First-principles data

- PtSiO$_{4}$ (space group I4$_{1}$md, No. 109): HSE06 computed E$_{gap}$ 3.13 eV
- W15Sb14 (space group P-3m1), no spin: r²SCAN+rVV10 computed E$_{gap}$ 0.00 eV
- Ga$_{4}$Al$_{2}$Te$_{3}$S$_{3}$ (space group Cm, No. 8): G0W0 with spin-orbit coupling computed E$_{gap}$ 2.27 eV
- Si$_{3}$B$_{22}$C$_{4}$ (space group Cm, No. 8): HSE06 computed E$_{gap}$ 2.33 eV
- CaMg$_{4}$Te$_{5}$ (space group C2/m, No. 12): HSE06 computed E$_{gap}$ 1.56 eV
- CuPd$_{2}$O$_{3}$ (space group Cmme, No. 67): r²SCAN+U computed E$_{gap}$ 0.00 eV
- LaW$_{2}$As$_{5}$ (space group P4/mmm, No. 123): r²SCAN+rVV10 computed E$_{gap}$ 0.00 eV
- Na$_{2}$HgSiO$_{4}$ (space group Pc, No. 7): GW (G₀W₀@HSE06) computed E$_{gap}$ 4.55 eV
- PtWCl$_{6}$ (space group C2/m, No. 12): HSE06+D3 computed E$_{gap}$ 1.32 eV
- PdOsS$_{3}$ (space group Pna2$_{1}$, No. 33): r²SCAN+rVV10 computed E$_{gap}$ 0.00 eV
- SrLaCuN$_{2}$ (space group Cmcm, No. 63): r²SCAN computed E$_{gap}$ 0.65 eV
- boron nitride (space group R3m, No. 160): HSE06+D3 computed E$_{gap}$ 7.20 eV [experiment: BN (hexagonal, P63/mmc): band gap 5.95 eV (single crystal, direct, estimated from experiment)]
- Cd2BeO3 (space group P21): r²SCAN computed E$_{gap}$ 0.23 eV
- CsLu(AsO$_{4}$)F (space group Pna2$_{1}$, No. 33): HSEsol computed E$_{gap}$ 6.13 eV
- NaInS$_{2}$ (space group P$\bar{4}$m2, No. 115): HSE06 computed E$_{gap}$ 2.64 eV [experiment: NaInS2 (R-3m): band gap 2.3 eV]
- SbI$_{2}$Cl (space group P$\bar{1}$, No. 2): HSE06 computed E$_{gap}$ 2.81 eV
- palladium(III) oxide (space group Cmce, No. 64): r²SCAN computed E$_{gap}$ 0.00 eV
- HfWO$_{4}$ (space group P$\bar{1}$, No. 2): r²SCAN computed E$_{gap}$ 0.71 eV
- K$_{3}$Ni$_{3}$GeTa$_{3}$O$_{17}$ (space group P3m1, No. 156): HSE06 computed E$_{gap}$ 2.06 eV
- Cr$_{7}$Ge (space group Im$\bar{3}$m, No. 229): r²SCAN computed E$_{gap}$ 0.00 eV
- Cs$_{2}$MgGe$_{4}$ (space group Pccn, No. 56): r²SCAN computed E$_{gap}$ 1.27 eV
- Co$_{3}$In (space group P6$_{3}$/mmc, No. 194): r²SCAN computed E$_{gap}$ 0.00 eV
- calcite-type aluminum orthoborate (space group R$\bar{3}$c, No. 167): r²SCAN computed E$_{gap}$ 6.85 eV
- GaSnNO4 (space group Pmn21): r²SCAN+rVV10 computed E$_{gap}$ 1.74 eV
- KBa$_{5}$Hf$_{4}$RuTcO$_{18}$ (space group P2/m, No. 10): HSE06 computed E$_{gap}$ 1.33 eV
- CuAl$_{3}$O$_{5}$ (space group P$\bar{3}$m1, No. 164): r²SCAN computed E$_{gap}$ 2.56 eV
- kesterite copper zinc germanium sulfide (space group I$\bar{4}$, No. 82): HSE06 computed E$_{gap}$ 1.91 eV [experiment: band gap 2.25 eV (single crystal, spectroscopic ellipsometry at room temperature)]
- GaAlSbSe (space group P$\bar{3}$m1, No. 164): r²SCAN+rVV10 computed E$_{gap}$ 0.00 eV
- Mg2SiO4 (space group Fd-3m): HSE06 computed E$_{gap}$ 6.99 eV [experiment: Mg2SiO4 (forsterite, Pnma): band gap 8.7 eV (300 K, normal-incidence specular reflectance)]
- Mg2InRuO6 (space group R3): HSE06 computed E$_{gap}$ 2.70 eV
- indium (space group Cmce, No. 64): r²SCAN computed E$_{gap}$ 0.00 eV [experiment: In (phase not stated): band gap 0 eV (a metal, no gap)]
- Li$_{5}$MgAl$_{3}$TiF$_{20}$ (space group Cmm2, No. 35): HSE06 computed E$_{gap}$ 6.48 eV